Within r2SCAN+U, Ba3Fe6O6(AsO3)2(AsO4)2 (P-1) is found to have a calculated band gap of 2.29 eV. Within DFT-r2SCAN, Li15Mn4O(PO4)3P4(001) (P-42m, tetragonal) is found to have a surface energy of 3.45 J/m². Within DFT-r2SCAN, Ba2HfOS3 (Pnnm, orthorhombic) is found to have a volume of 27.1 Å³ per atom. SrInAlO4 (R-3) was studied in DFT-r2SCAN, where its density equals 4.53 g/cm³, its energy above competing phases equals 103 meV/atom and its cohesive energy equals 5.42 eV/atom. ZrRh4Ir (P4/mmm, tetragonal) was studied in DFT-r2SCAN, where its shear modulus equals 138 GPa and its Young's modulus equals 351 GPa. Within DFT-r2SCAN, BaZrWN4 (P21, monoclinic) is found to have a net moment of 0.00 μB per atom. HgBH3Te (P31) was studied in r2SCAN+rVV10, where its net moment equals 0.00 μB per atom. Within DFT-r2SCAN, Mg2HfCrC2N2 (P63/mmc, hexagonal) is found to have an energy of formation of -0.78 eV per atom. Within DFT-r2SCAN, Y2MoN3 (P-1, triclinic) is found to have an energy of formation of -1.40 eV per atom. Within r2SCAN+U, NbW3O8 (Fmmm) is found to have a density of 9.07 g/cm³. Within DFT-r2SCAN, ThC (C2/m) is found to have a volume of 18.8 Å³ per atom. Experimentally, ThC (Fm-3m) has a volume of 24.46 Å³/atom (diffraction). blue vitriol (CuSO4·5H2O) was studied in r2SCAN+rVV10, where its shear modulus equals 16 GPa and its Young's modulus equals 42 GPa. ScCoGa (P-62m, hexagonal) was studied in DFT-r2SCAN, where its net moment equals 0.00 μB per atom. Y3BiO6 (P-1, triclinic) was studied in r2SCAN+rVV10, where its energy of formation equals -3.25 eV per atom. Within DFT-r2SCAN, LuGaO (P-3) is found to have an energy of formation of -2.30 eV per atom. Within r2SCAN+U, Li2NiGeO4 (Imma, orthorhombic) is found to have a calculated band gap of 3.66 eV. Within r2SCAN+rVV10, NbPTe3Se (P-1) is found to have a density of 5.64 g/cm³, an energy above competing phases of 227 meV/atom, a cohesive energy of 3.65 eV/atom and a states at Fermi level of 0.20 per eV per atom. CoP2 (cobalt diphosphide) (P21212, orthorhombic) was studied in DFT-r2SCAN, where its density equals 5.16 g/cm³, its energy above competing phases equals 22 meV/atom and its cohesive energy equals 4.33 eV/atom. Experiment gives CoP2 (monoclinic, P21/c) a density of 5.08 g/cm³ (300 K). MnRu2O6 (P-31m, trigonal) was studied in r2SCAN+U, where its bulk modulus equals 114 GPa. Within DFT-r2SCAN, Ru3Ge (P21/m) is found to have an energy of formation of -0.08 eV per atom. Within DFT-r2SCAN, La2ScN3 (P3, trigonal) is found to have a net moment of 0.00 μB per atom. Fe3Ru4Al8 (R-3m) was studied in DFT-r2SCAN, where its net moment equals 0.08 μB per atom. Within DFT-HSE06, LiSi2N3 (Cmc21, orthorhombic) is found to have a calculated band gap of 6.51 eV. As measured, it has a band gap of 6.4 eV (powder). Gd3CuO6 (P-1, triclinic) was studied in r2SCAN+U, where its net moment equals 0.00 μB per atom.